Br1 I1 P2 Sr4 (space group R-3m) was studied in r²SCAN, where its E_g (r2SCAN, no SOC) equals 1.84 eV.

Within r²SCAN, Mg3ZnO4 (space group Cmmm) is found to have an E_g (r2SCAN, no SOC) of 4.21 eV.

Cs3Hg2CdF9 (cesium mercury cadmium fluoride) (space group P-3m1) was studied in r²SCAN, where its E_g (r2SCAN, no SOC) equals 1.96 eV.

Ag1 F4 H1 (space group Cmcm) was studied in r²SCAN, where its E_g (r2SCAN, no SOC) equals 1.42 eV.

Sr8Ge3N4 (space group Cc) was studied in r²SCAN, where its E_g (r2SCAN, no SOC) equals 0.70 eV.

Within r²SCAN, Rb2HgTiS4 (rubidium mercury titanium sulfide) (space group Fddd) is found to have an E_g (r2SCAN, no SOC) of 2.31 eV.

CsKAu2Se2 (cesium potassium gold selenide) (space group Amm2) was studied in r²SCAN, where its E_g (r2SCAN, no SOC) equals 2.04 eV.

Within r²SCAN, Rb3IrF6 (rubidium iridium fluoride) (space group C2/m) is found to have an E_g (r2SCAN, no SOC) of 3.12 eV.

Within r²SCAN, BaCaSn2O6 (space group Pmc21) is found to have an E_g (r2SCAN, no SOC) of 2.43 eV.

Rb3PbHg2F9 (rubidium lead mercury fluoride) (space group P-3m1) was studied in r²SCAN, where its E_g (r2SCAN, no SOC) equals 1.63 eV.

As1 H1 La2 O1 (space group I-4m2) was studied in r²SCAN, where its E_g (r2SCAN, no SOC) equals 0.24 eV.

SrPbHf2O6 (strontium lead hafnium oxide) (space group Imm2) was studied in r²SCAN, where its E_g (r2SCAN, no SOC) equals 3.98 eV.

InGaSeS (space group P-3m1) was studied in r²SCAN, where its E_g (r2SCAN, no SOC) equals 1.30 eV.

C9H14O3 (space group P-1) was studied in r²SCAN, where its E_g (r2SCAN, no SOC) equals 3.75 eV.

K2Te2O5 (potassium pyrotellurite) (space group P21/c) was studied in r²SCAN, where its E_g (r2SCAN, no SOC) equals 3.85 eV.

Ag2 Ba1 S2 Se2 Sn1 (space group C2) was studied in r²SCAN, where its E_g (r2SCAN, no SOC) equals 0.62 eV.

Within r²SCAN, As1 In3 O7 (space group C2221) is found to have an E_g (r2SCAN, no SOC) of 1.53 eV.

Within r²SCAN, B5 H2 Li1 O9 (space group P21/c) is found to have an E_g (r2SCAN, no SOC) of 6.78 eV.

Cu3VO4 (space group I-42m) was studied in r²SCAN, where its E_g (r2SCAN, no SOC) equals 0.43 eV. In experiments on it, the optical gap is 1.17 eV (roughly, at an unstated temperature, by diffuse reflectance, on a powder).

Within r²SCAN, Au1 C2 La1 O6 (space group C2/c) is found to have an E_g (r2SCAN, no SOC) of 4.22 eV.

Zr2FeNiSb2 (space group I-42d) was studied in r²SCAN, where its E_g (r2SCAN, no SOC) equals 0.71 eV.

Within r²SCAN, As1 Ba1 Ca1 Mg1 P1 (space group Cmc21) is found to have an E_g (r2SCAN, no SOC) of 1.05 eV.

CaZn2Sb2 (calcium zinc antimonide) (space group P-3m1) was studied in r²SCAN, where its E_g (r2SCAN, no SOC) equals 0.16 eV. Experimentally, it has a band gap of 0.26 eV (polycrystal, thermal gap from the Seebeck maximum).

Within r²SCAN, KLiCrO4 (space group Pna21) is found to have an E_g (r2SCAN, no SOC) of 3.12 eV.